{"formula": "RbKZrCl6", "sg": "I-4", "xc": "WC", "volume [Å³ per atom]": 29}
{"formula": "Fe2PtPdGaSi", "sg": "P4mm", "xc": "GGA-PBEsol", "volume [Å³ per atom]": 13}
{"formula": "Li", "sg": "Im-3m", "lab value": "volume 21.61 Å³/atom (293 K, diffraction)", "xc": "GGA-PBEsol", "volume [Å³ per atom]": 20}
{"formula": "CaPtH4", "sg": "Immm", "xc": "HSE06", "volume [Å³ per atom]": 11}
{"formula": "Ba2SrMnO6", "sg": "Fm-3m", "xc": "SevenNet-l3i5 (machine-learned potential)", "volume [Å³ per atom]": 16}
{"formula": "TiSiGe", "sg": "P2/c", "xc": "PET-MAD-S 1.6 (machine-learned potential)", "volume [Å³ per atom]": 15}
{"formula": "rock-salt CdTe", "sg": "Fm-3m", "lab value": "CdTe (F-43m): volume 34.01 Å³/atom (diffraction)", "xc": "r²SCAN", "volume [Å³ per atom]": 28}
{"formula": "kotulskite (PdTe)", "lab value": "volume 21.17 Å³/atom (diffraction)", "xc": "PET-OMat-S (machine-learned potential)", "volume [Å³ per atom]": 22}
{"formula": "Rh3Cu7", "sg": "C2/m", "xc": "r2SCAN+D3(BJ)-ATM", "volume [Å³ per atom]": 12}
{"formula": "WGaSe4", "sg": "C2/m", "xc": "GGA-PBEsol", "volume [Å³ per atom]": 21}
{"formula": "SrLa4Te5", "sg": "I4/mmm", "xc": "r²SCAN", "volume [Å³ per atom]": 35}
{"formula": "Ti4CO3", "sg": "Pm-3m", "xc": "r²SCAN", "volume [Å³ per atom]": 10}
{"formula": "Hf2Se3", "sg": "R-3", "xc": "PET-MAD-S 1.6 (machine-learned potential)", "volume [Å³ per atom]": 23}
{"formula": "CrRh3Pt2", "sg": "Cm", "xc": "PET-OMat-S (machine-learned potential)", "volume [Å³ per atom]": 14}
{"formula": "Fe3Ru5Co2Ni4", "sg": "Amm2", "xc": "PET-OMat-S (machine-learned potential)", "volume [Å³ per atom]": 12}
{"formula": "HfZrTaSe6", "sg": "R3", "xc": "rev-vdW-DF2", "volume [Å³ per atom]": 24}
{"formula": "MgCd2Hg2Te5", "sg": "R3m", "xc": "PET-MAD-S 1.6 (machine-learned potential)", "volume [Å³ per atom]": 35}
{"formula": "Zr3SiS8", "sg": "P-3m1", "xc": "LDA", "volume [Å³ per atom]": 20}
{"formula": "ZrPd5Zn4", "sg": "P4/mmm", "xc": "r²SCAN", "volume [Å³ per atom]": 15}
{"formula": "VB", "sg": "Pnma", "lab value": "VB (Cmcm): volume 9.16 Å³/atom (295 K, diffraction)", "xc": "r²SCAN", "volume [Å³ per atom]": 9}
{"formula": "Hf3Ti2W", "sg": "Cmmm", "xc": "GGA-PBEsol", "volume [Å³ per atom]": 19}
{"formula": "PbSn3Te4", "sg": "Cmmm", "xc": "PET-OMAD-S (machine-learned potential)", "volume [Å³ per atom]": 32}
{"formula": "BaSrHg4", "sg": "F-43m", "xc": "PET-OMAD-S (machine-learned potential)", "volume [Å³ per atom]": 28}
{"formula": "TiNb11", "sg": "P2/m", "xc": "PET-OMat-S (machine-learned potential)", "volume [Å³ per atom]": 18}
{"formula": "K2CuAgHf2S6", "sg": "Amm2", "xc": "r²SCAN", "volume [Å³ per atom]": 22}
{"formula": "Mn6Co5Pt", "sg": "Immm", "xc": "GGA-PBEsol", "volume [Å³ per atom]": 12}
{"formula": "CuO", "sg": "P42/mmc", "lab value": "CuO (C2/c): volume 10.13 Å³/atom (diffraction)", "xc": "GGA-PBEsol", "volume [Å³ per atom]": 11}
{"formula": "Hf3Ge2", "sg": "P4/mbm", "xc": "GGA-PBEsol", "volume [Å³ per atom]": 18}
{"formula": "BaCuSF", "sg": "P4/nmm", "xc": "HSE06", "volume [Å³ per atom]": 19}
{"formula": "Ru2Ni2Cu", "sg": "I4/mmm", "xc": "GGA-PBEsol", "volume [Å³ per atom]": 12}
{"formula": "Mg2SeI2", "sg": "P-3m1", "xc": "PET-OMAD-S+D3(BJ) (machine-learned potential)", "volume [Å³ per atom]": 26}
{"formula": "FrCuO2", "sg": "Cmcm", "xc": "HSE06", "volume [Å³ per atom]": 23}